DFT results

| crystal | symmetry | case | method | result | observed |
|---|---|---|---|---|---|
| AuO2F6 | No. 2 | under 1 GPa | HSE06+D3(BJ) | V/N 13.0 Å^3/atom | AuO2F6 (P-1) at ambient pressure: volume 13.27 Å³/atom (diffraction) |
| PtIr5 | No. 123 | - | DFT-HSE06 | calculated bandgap 0.00 eV | - |